Computed values

scandium indium aluminum nitride (ScInAlN3) [Imm2, #44] by PET-OMat-S+D3(BJ) (machine-learned potential) => atomic volume 10.8 A^3/atom
AuSn8Sb [C222] by BLYP (remark: doubtful: it relaxed to a cell whose proportions differ from the given one's by over 8%) => atomic volume 31.2 A^3/atom
SiGe9 [Imm2] by GFN1-xTB (tight binding) => atomic volume 24.1 A^3/atom
Ge5S2Se3 [Immm, #71], P = 2 GPa by r2SCAN => atomic volume 20.4 A^3/atom
cinnabar-type cadmium telluride by PBE+D4 => atomic volume 30.4 A^3/atom [observed: CdTe (F-43m): volume 34.01 Å³/atom (diffraction)]
Cr3GaO [Pm-3m], at 10 GPa by SevenNet-l3i5 (machine-learned potential) => atomic volume 9.8 A^3/atom
Ga-Al compound GaAl [Cmmm, #65] by PET-OMAD-S (machine-learned potential) => atomic volume 17.1 A^3/atom
Pt4GeSi3 [Pm] by LDA => atomic volume 15.1 A^3/atom
double perovskite Cs2CuBiBr6 by PBEsol => atomic volume 32.6 A^3/atom
Hg6S3Se2Te [P3m1] by PBE => atomic volume 29.8 A^3/atom
Ge3Sn [P-6m2] by PBE => atomic volume 26.9 A^3/atom
RuTiO4 [Cmmm] by r2SCAN (remark: doubtful) => atomic volume 10.6 A^3/atom
B2 IrAl [Pm-3m] by r2SCAN => atomic volume 13.4 A^3/atom
cesium potassium tin chloride (CsKSnCl6) [F-43m, #216], uniaxial [001] strain of -0.8% by rev-vdW-DF2 => atomic volume 29.6 A^3/atom
Al2PAs [R3m] by rSCAN => atomic volume 21.6 A^3/atom
barium zirconium titanium oxide (Ba3ZrTi2O9) [Cmmm, #65], uniaxial [100] strain of -1.6% by rigid-ion Morse (force field) => atomic volume 13.4 A^3/atom